Calculated properties

1. NaLaTi<sub>2</sub>S<sub>6</sub> (space group Amm2): GGA-PBEsol (remark: doubtful: the cell isn't fully relaxed) mean atomic volume 21.0 Å³ per atom
2. ordered HgSe<sub>0.5</sub>Te<sub>0.5</sub> (space group R3m), P = 1.5 GPa: Stillinger-Weber (force field) mean atomic volume 29.9 Å³ per atom
3. Sn<sub>3</sub>ZrV<sub>2</sub>C<sub>5</sub> (space group P6<sub>3</sub>/mmc): GGA-PBE mean atomic volume 16.5 Å³ per atom
4. ZnSe (space group P4/nmm): PBEsol+D3(BJ)-ATM mean atomic volume 20.2 Å³ per atom [measured: ZnSe (F-43m): volume = 22.55 Å³/atom (diffraction)]
5. monoclinic AlNbO<sub>4</sub> (space group C2/m), [001] axis strained uniaxially by +1%: GGA-PBEsol mean atomic volume 11.8 Å³ per atom
6. Na<sub>3</sub>ClI<sub>2</sub> (space group P-3m1): GGA-PBE mean atomic volume 30.5 Å³ per atom
7. ordered In<sub>0.5</sub>Al<sub>0.5</sub>N (space group P3m1): r²SCAN mean atomic volume 12.9 Å³ per atom
8. AgCu<sub>2</sub>Sn (space group Pmm2): GGA-PBEsol mean atomic volume 15.4 Å³ per atom
9. ordered AlSe<sub>0.75</sub>S<sub>0.25</sub> (space group P3m1), under biaxial strain of -0.5% in the (0001) plane: PBE+D3(BJ) mean atomic volume 23.5 Å³ per atom
10. ordered Sn<sub>0.3125</sub>Ge<sub>0.6875</sub> (space group Pm): GFN1-xTB (tight binding) mean atomic volume 26.8 Å³ per atom
11. ordered Hf<sub>0.5</sub>Ti<sub>0.5</sub>O<sub>2</sub> (space group P-4m2), P = 12 GPa: r²SCAN mean atomic volume 9.8 Å³ per atom
12. K3NaS2O8 (space group P-3m1), +2.4% biaxial strain in the (10-10) plane: PET-OMAD-S (machine-learned potential) mean atomic volume 15.1 Å³ per atom [measured: unstrained K3NaS2O8 (P-3m1): volume = 14.59 Å³/atom (diffraction)]
13. InGa2Al3N6 (space group Cm): GGA-PBEsol mean atomic volume 11.5 Å³ per atom
14. Al<sub>2</sub>Ga<sub>2</sub>PAs<sub>3</sub> (space group R3m): GGA-PBEsol mean atomic volume 22.2 Å³ per atom
15. Ga<sub>5</sub>AlN<sub>6</sub> (space group Cm), under biaxial strain of +1.2% in the (001) plane: GGA-PBE mean atomic volume 11.8 Å³ per atom
16. AgCuBr<sub>2</sub> (space group R3m), [0001] axis strained uniaxially by +1.5%: PET-OMAD-S (machine-learned potential) mean atomic volume 24.9 Å³ per atom